At the r²SCAN level, Sc₂TiO [#194] shows a theoretical bandgap energy of 0.00 eV.

At the HSE06 level, BiSbO₄ [#36] shows a theoretical bandgap energy of 3.72 eV.

According to vdW-DF2, YAu₂In [#225] (using the ZrAu₂In cell parameters) has a theoretical bandgap energy of 0.00 eV.

According to HSE06, CaAgZnAl₂ [#44] has a theoretical bandgap energy of 0.00 eV.

According to HSE06, ScCuNiSn [F-43m] has a theoretical bandgap energy of 0.00 eV.

According to HSE06, Mg₂CdZnSe₄ [#38] has a theoretical bandgap energy of 2.55 eV.

At the HSE06 level, SrMn2Bi2 [I4/mmm] (at 0.5 GPa) shows a theoretical bandgap energy of 0.54 eV.

According to HISS, wurtzite GaAs [P63mc] has a theoretical bandgap energy of 1.76 eV. As measured, GaAs (zincblende, F-43m) has a band gap of 1.4 eV.

At the HSE06 level, ScInAl₂N₄ [#10] shows a theoretical bandgap energy of 3.08 eV.

According to DD-RSH-CAM, LiNbO3-type ZnTiO₃ [#161] has a theoretical bandgap energy of 5.83 eV. Experiment gives ZnTiO3 (R-3) a band gap of 3.1 eV.

According to LDA, Ge₄SSeTe₂ [#160] (under an applied pressure of 4.5 GPa) has a theoretical bandgap energy of 0.32 eV.

At the optB88-vdW level, BaBi2O4 [C2/m] (at 4.5 GPa) shows a theoretical bandgap energy of 2.56 eV.

At the GGA-PBEsol level, ScNbO₄ [#216] shows a theoretical bandgap energy of 4.39 eV. As measured, ScNbO4 (monoclinic wolframite-type, P2/c) has a band gap of 4.8 eV (powder, UV-vis diffuse reflectance).

At the GGA-PBEsol level, K₃Bi₃TeS₂Se₃ [#8] shows a theoretical bandgap energy of 1.11 eV.

At the LDA level, Ca2HgGe [Fm-3m] shows a theoretical bandgap energy of 0.00 eV.

At the DD-r2SCANH level, TiZrS₃Se [#6] shows a theoretical bandgap energy of 0.83 eV.

According to HSE06, WMoIrAl [Pmmm] has a theoretical bandgap energy of 0.00 eV.

At the r²SCAN level, RuNiCu2Al4 [Pmmm] shows a theoretical bandgap energy of 0.00 eV.

According to HSE06, LaAuO2 [R-3m] has a theoretical bandgap energy of 3.76 eV.

According to GGA-PBEsol, PtCu₃ [#65] (using the PtPd₃ cell parameters) has a theoretical bandgap energy of 0.00 eV. Experimentally, unstrained PtCu3 (disordered fcc (A1), Fm-3m) has a band gap of 0 eV (metallic, no gap).

At the MS0 level, Zr₂PbGeS₆Se₂ [#8] (under an applied pressure of 3 GPa) shows a theoretical bandgap energy of 0.59 eV.

At the TASK level, GaAl₂Sb₃ [#119] shows a theoretical bandgap energy of 1.56 eV.

At the LMBJ level, GaAlN2 [R3m] (+2% biaxial strain in the (10-10) plane, other dimensions held) shows a theoretical bandgap energy of 3.34 eV.

At the HSE06 level, MgCd₃O₄ [#47] shows a theoretical bandgap energy of 1.24 eV.